Calculated properties

Within DFT (r2SCAN), Ag3V6C4 in P-31m, No. 162 is found to have a magnetic moment per atom of 0.00 μ_B/atom.
Within DFT (r2SCAN), Ta3Nb2V2S2 in I4/mmm (remark: the magnetic order is undecided) is found to have a maximum on-site magnetic moment of 0.79 μB, a saturation magnetisation μ_0M_s of 0.00 T, a spin polarization ratio at the Fermi energy (absolute value) of 0.00 % and a FM stabilisation energy against the most favourable competing order of -3.3 meV per magnetic atom.
Within r2SCAN+rVV10, Zn11Na2S12 in P-4m2, No. 115 is found to have a ΔEf of -1.00 eV/atom.
Within DFT (r2SCAN), NbB2 in C2/m, No. 12 is found to have a volume of 9.7 A^3/atom.
Within DFT (r2SCAN), ZrSrGeO5 in C2/c, No. 15 is found to have a volume of 14.1 A^3/atom.
a GaPtTi(0001) slab in P6_3/mmc, No. 194 was studied in BEEF-vdW, on RPBE's structures, where its E_ads(C) from BEEF-vdW equals 2.36 eV.
a Li2TeS3(100) slab in P2_1/c, No. 14 was studied in DFT (r2SCAN), where its valence band maximum below the vacuum level equals 5.69 eV.
Within r2SCAN+rVV10, Cu2NS4 in P2/m is found to have an energy of exfoliation of 6.9 meV/Å².
Within r2SCAN, averaged at 300 K, over all directions, GaCl3 in P2_1/c, No. 14 is found to have a mean hole effective mass mh* of 4.77 m0.
Al5GaMn4 in C2/m, No. 12 was studied in DFT (r2SCAN), where its elastic shear modulus equals 68 GPa and its elastic modulus equals 165 GPa.
Nb18Li17CsO36 in P-3, No. 147 was studied in DFT (PBEsol), where its magnetic moment per atom equals 0.00 μ_B/atom.
Within DFT (r2SCAN), a V2Nb2N5(310) slab in I4_1/a, No. 88 is found to have a surface energy γ of 1.40 J/m2.
CdGeN2 in I-42d was studied in HSE06+D3, where its ΔEf equals -0.07 eV/atom.
Within DFT (r2SCAN), the (10-13) surface of Zr2Nb2Mn3Fe3Si2 in P-6m2 is found to have a surface energy γ of 2.29 J/m2.
Within r2SCAN with the RPA's correction, a neutral Pd vacancy in ScPd in Pm-3m is found to have a Pd vacancy formation energy with RPA correction of 2.28 eV.
Na15AuMo8O32 in C2/m was studied in DFT (r2SCAN), where its magnetic moment per atom equals 0.00 μ_B/atom.
Within DFT (r2SCAN), a La6TeO12(21-31) slab in R-3, No. 148 is found to have a surface energy γ of 0.82 J/m2.
SrCaNd2Ga2O8 in P21 was studied in rev-vdW-DF2, where its density ρ equals 6.24 g cm⁻³ and its decomposition energy ΔEd (compound minus competing phases) equals 41 meV per atom.
Within hybrid DFT (HSE06), SnNiO3 in Pna2_1, No. 33 is found to have a maximum on-site magnetic moment of 1.69 μB, a saturation magnetisation μ_0M_s of 0.00 T and a FM stabilisation energy against the most favourable competing order of -11 meV per magnetic atom.
A neutral Cs vacancy in Cs3NaSe in Pm-3m (Cs-rich) was studied in r2SCAN+rVV10, where its defect formation energy equals 1.91 eV.
Within DFT (r2SCAN), Ti9Na2N12 in C2/m, No. 12 is found to have an elastic shear modulus of 92 GPa and an elastic modulus of 230 GPa.
Within DFT (r2SCAN), the (310) surface of CrAl2C2 in C2 is found to have a work function Φ of 4.38 eV.
Cs2Te in Pnma was studied in r2SCAN+rVV10, where its elastic shear modulus equals 5 GPa and its elastic modulus equals 12 GPa.
LiAlAs4 in F222 was studied in hybrid DFT (HSE06), where its theoretical bandgap energy equals 1.67 eV.
Na on Sr's site in Sr2AlNbO6 in Fm-3m was studied in the study of a defect in DD-RSH-CAM (with r2SCAN's lattice and size correction), where its donor ionisation energy EC − ED calculated with DD-RSH-CAM equals 4.59 eV, its DD-RSH-CAM acceptor transition level of the defect relative to the valence band maximum equals 1.28 eV and its min(ET − EV, EC − ET) for the deepest defect level in DD-RSH-CAM equals 1.28 eV.
W8CuCa7O32 in P-4, No. 81 was studied in r2SCAN+U+rVV10 (remark: the magnetic order is undecided), where its magnetic moment per atom equals 0.02 μ_B/atom.
Within DFT (r2SCAN), TaRuSn16Zr6O48 in P-31m, No. 162 is found to have a magnetic moment per atom of 0.07 μ_B/atom.
Bi in Fmmm, No. 69 was studied in optB86b-vdW, where its density ρ equals 10.66 g cm⁻³ and its DOS at EF equals 0.53 per eV per atom. Measurements on Bi (R-3m) find a density of 9747 kg/m³ (293 K).
Within DFT (r2SCAN), a Ce6SiO12(21-31) slab in R-3, No. 148 is found to have an adsorption energy of H2O calculated with the r²SCAN functional of -1.03 eV.
Within DFT (r2SCAN), Cu2La4Te3 in C2/m, No. 12 is found to have a ΔEf of -1.27 eV/atom.
Within DFT (r2SCAN), In2Ti2Nb2N3 in P-3m1 is found to have a density ρ of 7.54 g cm⁻³, a decomposition energy ΔEd (compound minus competing phases) of 65 meV per atom, a cohesive energy per atom of 5.75 eV/atom and a DOS at EF of 0.31 per eV per atom.
spinel CdLu2S4 was studied in DFT (r2SCAN), where its volume equals 24.2 A^3/atom. When it is measured, the volume is 23.41 Å³/atom (diffraction).